DFT results

1. A15 Mo3Si in Pm-3n: PBE+D3 average volume per atom 14.3 Å³ per atom [observed: volume = 14.64 Å³/atom (diffraction)]
2. fluorite ThO<sub>2</sub>: PBEsol, Reuss's bound at 300 K, on the crystal relaxed again in that bulk modulus B<sub>0</sub> 196 GPa [observed: bulk modulus = 196 GPa (fluorite, 298 K)]
3. tetragonal AgInS<sub>2</sub>, at the r²SCAN equilibrium geometry: B3LYP computed electronic band gap 1.72 eV [observed: band gap = 1.87 eV (chalcopyrite, 300 K)]
4. monoclinic TaNi<sub>3</sub> in #11: DFT (PBEsol) formation energy -0.39 eV per atom
5. scheelite-type PbMoO<sub>4</sub>, at the r²SCAN equilibrium geometry: r²SCAN with independent particles and HSE06's gap, at long wavelengths refractive index 2.27, optical anisotropy Δn 0.0816 [observed: refractive index = 2.362 (scheelite, at 589 nm), size of the birefringence = 0.12 (wulfenite, single crystal, at 589 nm)]
6. monoclinic Ca<sub>5</sub>(BO<sub>3</sub>)<sub>3</sub>F in #8: HSEsol computed electronic band gap 5.99 eV
7. monoclinic RbAuI<sub>3</sub> in #12: r²SCAN0 average volume per atom 42.8 Å³ per atom [observed: volume = 40.85 Å³/atom (295 K, diffraction)]
8. tetragonal PdSe in #135: MS2 average volume per atom 19.7 Å³ per atom [observed: volume = 19.50 Å³/atom (153 K, diffraction)]
9. orthorhombic NiSO<sub>4</sub> in #63: LAK formation energy -1.54 eV per atom [observed: formation enthalpy = -873.2 kJ/mol, or -1.508 eV/atom (orthorhombic, 298 K)]
10. trigonal Bi<sub>4</sub>GeTe<sub>7</sub> in #164: r²SCANh computed minimum direct band gap 1.37 eV [observed: band gap = 0.21 eV (electrical resistivity)]
11. monoclinic MoF<sub>5</sub> in #12: vdW-DF-cx cell length a 9.759 Å, b-axis length 14.463 Å, unit cell dimension c 5.340 Å, angle β between lattice vectors a and c 94.46 deg [observed: a = 9.472, b = 14.12, c = 5.086 Å (single crystal, 100 K, single-crystal XRD, on the paper's own axes)]
12. orthorhombic CsGdZnTe<sub>3</sub> in #63: DFT (PBE) computed electronic band gap 0.95 eV [observed: band gap = 2.12 eV (orthorhombic, approximate)]
13. orthorhombic TiOBr in #59: optB88-vdW average volume per atom 18.1 Å³ per atom [observed: volume = 18.77 Å³/atom (diffraction)]
14. orthorhombic InI in #63: vdW-DF3-opt2 average volume per atom 36.5 Å³ per atom [observed: volume = 37.20 Å³/atom (diffraction)]
15. filled skutterudite LaRu<sub>4</sub>Sb<sub>12</sub>: HSE06+D3 formation energy -0.56 eV per atom
16. Zr5Sn3 in P63/mcm: DFT (r2SCAN) formation energy -0.63 eV per atom [observed: formation enthalpy = -570 kJ/mol]
17. tetragonal Fe<sub>2</sub>Ge<sub>3</sub> in #116: vdW-DF3-opt2 average volume per atom 13.5 Å³ per atom
18. La2O2(SO4) in C2/c: BEEF-vdW average volume per atom 14.2 Å³ per atom
19. MgCu2-type TmPt<sub>2</sub>: RPBE average volume per atom 19.0 Å³ per atom [observed: volume = 17.97 Å³/atom (diffraction)]
20. sphalerite (ZnS): HSE06+D3 ν<sub>TO</sub>(Γ) 289 cm⁻¹ [observed: zone-centre TO phonon = 274 cm⁻¹ (cubic, 300 K)]
21. triclinic LiSrAl<sub>3</sub>N<sub>4</sub> in #2: HSE06+D3 formation energy -1.38 eV per atom
22. alpha-quartz-type GaAsO<sub>4</sub>: LAK cell length a 5.009 Å, unit cell dimension c 11.473 Å [observed: a = 5 Å (low quartz type)]
23. orthorhombic CsSnI<sub>3</sub> in #62: r²SCAN, corrected for spin-orbit coupling (remark: it relaxed far from the starting structure) formation energy -1.05 eV per atom
24. monoclinic perovskite BiMnO<sub>3</sub> in #15: revPBE (remark: the same as without the splitting, since it is a metal in revPBE) frequency of the highest optical mode at Γ with LO–TO splitting 498 cm⁻¹
25. delta-Er<sub>2</sub>S<sub>3</sub>: DFT (PBEsol) cell length a 9.989 Å, b-axis length 3.930 Å, unit cell dimension c 17.263 Å, angle β between lattice vectors a and c 98.68 deg
26. orthorhombic Mg<sub>2</sub>GeSe<sub>4</sub> in #62: optB86b-vdW computed minimum direct band gap 1.47 eV [observed: band gap = 2.02 eV (orthorhombic, single crystal)]
27. AlB2-type MnB<sub>2</sub> in #191: DFT (r2SCAN) formation energy -0.34 eV per atom [observed: formation enthalpy = -94.14 kJ/mol (298 K)]
28. URu2Si2 in No. 139: DFT (r2SCAN) average volume per atom 16.6 Å³ per atom [observed: volume = 16.30 Å³/atom (diffraction)]
29. cubic perovskite BaIrO<sub>3</sub>: r²SCAN+D3 formation energy -1.75 eV per atom
30. rocksalt YbAs: r²SCANh cell length a 5.800 Å [observed: a = 5.698 Å (NaCl type)]
31. cubic LaIn<sub>3</sub> in #221: HSEsol average volume per atom 26.1 Å³ per atom
32. RbSn2Br5 in I4/mcm: DFT (PBE) formation energy -1.05 eV per atom